Crystal	Space group	Case	Method	Remark	Result	lab value
Y2MnNi3Ge4	C222	-	r²SCAN	doubtful: a missing or small moment may come from starting with too little spin, or none	density of states within about 0.4 eV of the Fermi level 0.579 states/eV per atom; shear modulus (Hill average) 68.76 GPa; Young's modulus (Hill average) 175.6 GPa; highest zone-centre vibration of the computed cell 323.3 cm⁻¹; energy of mixing from YMn2Ge2 and YNi2Ge2 in the I4/mmm structure 76.59 meV/atom	-
BiY3Se6	Pm	-	r²SCAN+D3(BJ)	without LO-TO splitting	highest zone-center phonon 224 cm-1	-
Mo5S2Se6Te2	P3m1	-	vdW-DF3-opt1	-	formation energy -0.4 eV/atom	-
WTaNb2C2	P3m1	-	mBEEF	-	density of states within about 0.2 eV of the Fermi level 0.343 states/eV per atom	-
antifluorite dimagnesium silicide	-	-1.2% [001] uniaxial strain	LDA	without LO-TO splitting	highest zone-center phonon 297 cm-1	unstrained Mg2Si (Fm-3m): highest zone-centre phonon 266.9 cm⁻¹ (300 K, infrared-active TO mode)
AlNiP	P4/nmm	-	PBEsol	-	resistivity times mean free path, ρλ (in the basal plane) 49.01 10⁻¹⁶ Ω m²; resistivity times mean free path, ρλ (along c) 47.75 10⁻¹⁶ Ω m²; Poisson's ratio (Hill average) 0.370; longitudinal speed of sound in a polycrystal 6.269 km/s; transverse speed of sound in a polycrystal 2.851 km/s; elastic Debye temperature 407.2 K	-
CuAuAgIn	I-4m2	-	r²SCAN	-	lowest optical phonon at the zone centre (negative if imaginary) 88.58 cm⁻¹	-
Al4NAs3	Amm2	biaxial ε∥ = +3%, (010) plane	HSE06	-	volume 20 Å³/atom	-
Na2BaS2	P-3m1	-	PBEsol	-	volume 27 Å³/atom	-
SrZnP	C2/m	-	HSE06	-	calculated band gap 1.0 eV	-
Ag2B2SeTe3	C2	-	r²SCAN	without LO-TO splitting	highest zone-center phonon 546 cm-1	-
BeZn4S4Te	R3m	-	HSE06	-	electron effective mass 0.21 m_e	-
YCo2Ni2Sn	Cmmm	-	PBEsol+SOC	-	calculated band gap 0.0 eV	-
AgInTe2 (silver indium ditelluride)	C2	-	r²SCAN	-	volume 34 Å³/atom	AgInTe2 (I-42d): volume 33.02 Å³/atom (diffraction)
Au2Si	Cmc2_1	-	optB88-vdW	doubtful: it includes the strain energy of another functional's geometry	formation energy 0.1 eV/atom	-
Ca4BiTe2Br	I4/mmm	-	PBEsol	-	elastic constant C33 67.81 GPa; elastic constant C44 16.09 GPa; Poisson's ratio (Hill average) 0.242; longitudinal speed of sound in a polycrystal 3.721 km/s; transverse speed of sound in a polycrystal 2.169 km/s; elastic Debye temperature 228.1 K	-